DFT results

* ordered Ta0.5Nb0.5P (#187), under an applied pressure of 8 GPa: PBE atomic volume 15 Å3/atom
* Hf3RuN4 (#166): revTPSS computed bandgap 0.0 eV
* ZrPdS4 (#10), +2.4% biaxial strain parallel to (100): r2SCAN+rVV10 atomic volume 21 Å3/atom
* B20 CoSi (P213), -1.5% biaxial strain in the (001) plane: GFN1-xTB (tight binding) atomic volume 11 Å3/atom
* TiLuAl2O6 (#123): PBE formation energy per atom -2.7 eV/atom
* CdHg2Zn2S5 (#44), +0.75% biaxial strain parallel to (010): PBE+D3(BJ) m_h* (harmonic average over directions) 0.225 m₀
* Ge3Si3N8 (C2), +2.25% biaxial strain in the (010) plane, other dimensions held: PBE computed bandgap 2.2 eV
* TaRhCo2 (#123), -0.75% biaxial strain parallel to (100): AM05 density of states within about 0.2 eV of the Fermi energy 0.849 states/eV per atom, Fermi-surface average of v_F 3.058 10⁵ m/s
* CdMnTe2 (#156), under an applied pressure of 1.5 GPa: PBEsol atomic volume 31 Å3/atom
* BaHfTi2O7 (#74): LAK (remark: doubtful: it includes the strain energy of another functional's geometry) formation energy per atom -3.4 eV/atom
* ordered Hf0.75Ti0.25O2 (#10): PBEsol computed lowest direct bandgap 2.398 eV
* MoSSe (#187), sheared by +6.75% between the [1-100] and [0001] axes: HSE06 computed lowest direct bandgap 1.210 eV
* zincblende AlSb: MACE-MPA-0 (machine-learned potential) atomic volume 30 Å3/atom; vs measured: volume 28.86 Å³/atom (diffraction)
* orthorhombic tridymite (SiO2) (C2221): rigid-ion Morse (force field) atomic volume 15 Å3/atom; vs measured: volume 15.08 Å³/atom (diffraction)
* Ga2Al2P3As (#6): LDA electron effective mass m* 0.37 m₀
* NaLiFe2F6 (#38), ferromagnetic (100) planes stacked antiferromagnetically: PBEsol net spin moment 0.0 Bohr magnetons per atom
* VSn3S8, 2D slab: RPBE (remark: doubtful: a missing or small moment may come from starting with too little spin, or none) density of states within about 0.2 eV of the Fermi energy 0.505 states/eV per atom
* face-centered cubic Pd, under an applied pressure of 7.5 GPa: SevenNet-l3i5 (machine-learned potential) atomic volume 15 Å3/atom; vs measured: Pd (Fm-3m) at ambient pressure: volume 14.71 Å³/atom (diffraction)
* CdMgZn2Te4 (#25), uniaxial [010] strain of +4.5%: PBE+D3(BJ) E(ε) − E(0) 8.155 meV atom⁻¹, σ_uniaxial (tensile > 0) 1.754 GPa
* h-BN (P63/mmc), -3% uniaxial strain along [1-100]: rev-vdW-DF2 atomic volume 9 Å3/atom; vs measured: unstrained BN (P63/mmc): volume 9.04 Å³/atom (diffraction)
* WTi2VO8 (#21), uniaxial [010] strain of +3.6%: SCAN net spin moment 0.2 Bohr magnetons per atom
* CrNbN2 (#227): AM05 net spin moment 0.5 Bohr magnetons per atom
* CuPt-ordered In0.5Ga0.5P (#160): PBEsol cell parameter a 3.998 Å, cell parameter along the c axis 19.68 Å, mass per unit volume 4.507 g/cm3, average nearest-neighbor distance 2.402 Å, shortest In–X distance (X in the first shell) 2.494 Å, distance from indium to the furthest atom in its first coordination sphere 2.542 Å
* LiZnN (#216), -0.8% biaxial strain parallel to (110): GW (G0W0@PBE) computed bandgap 1.5 eV; vs measured: unstrained LiZnN (F-43m): band gap 1.98 eV (photoacoustic spectroscopy)
* NaCl-type CuO, under an applied pressure of 16 GPa: PBEsol (remark: without LO-TO splitting) highest-frequency Γ mode without LO–TO splitting 439 1/cm; vs measured: CuO (monoclinic (tenorite), C2/c) at ambient pressure: highest zone-centre phonon 625 cm⁻¹ (powder, 300 K, Raman spectroscopy)
* GaAlPBi (#25): SevenNet-0 (machine-learned potential) (remark: doubtful: it relaxed to a cell whose proportions differ from the given one's by over 8%) atomic volume 27 Å3/atom
* BaSrTi2O6 (P4/mmm), -1.5% biaxial strain in the (110) plane: PBEsol electron effective mass m* 0.54 m₀
* YSi2 (P6/mmm): PBEsol density of states within about 0.2 eV of the Fermi energy 0.599 states/eV per atom, Fermi-surface average of v_F 6.757 10⁵ m/s, directionally averaged bare plasma frequency 6.853 eV, bare in-plane plasma frequency ω_p,ab 7.445 eV, intraband plasma frequency ω_p (E ∥ c) 5.480 eV, directionally averaged resistivity–mean free path product 7.804 10⁻¹⁶ Ω m²
* Ba2HfZrO6 (#123), -0.8% biaxial strain parallel to (110): HSE06@PBE computed bandgap 5.2 eV
* ordered In0.2Al0.8Sb (#160): PBE m_h* (harmonic average over directions) 0.142 m₀
* MgFeO3 (#148), -1% biaxial strain parallel to (0001): PBE net spin moment 0.4 Bohr magnetons per atom
* MoFeGe (P-62m): PET-OMat-S (machine-learned potential) (remark: not the ground state) lowest zone-centre optic mode frequency (negative when imaginary) 55.72 1/cm